trigonal SnSi₅ in No. 156 by MS2 → cell volume per atom 22.2 Å³/atom
NiAs-type NiS, under uniaxial strain of +1.5% in the [11̄00] direction by PET-OMat-S (machine-learned potential) → cell volume per atom 13.4 Å³/atom [measured: unstrained NiS (P63/mmc): volume = 13.71 Å³/atom (300 K, diffraction)]
colquiriite-type LiCaVF₆ by MACE-MPA-0 (machine-learned potential) → cell volume per atom 13.2 Å³/atom
cubic Pd₂Si in No. 225 by r²SCAN → cell volume per atom 15.3 Å³/atom [measured: Pd2Si (P-62m): volume = 13.94 Å³/atom (diffraction)]
trigonal CaMn₂PAs in No. 156 by r2SCAN+rVV10 → cell volume per atom 20.3 Å³/atom
GeSi3C3Sn in P3m1 by GFN1-xTB (tight binding) → cell volume per atom 14.3 Å³/atom
TiTaO4 in Pnc2 by PBEsol → cell volume per atom 11.0 Å³/atom
monoclinic Nb₂ZrN₃ in No. 10 by PET-MAD-S 1.6 (machine-learned potential) → cell volume per atom 11.3 Å³/atom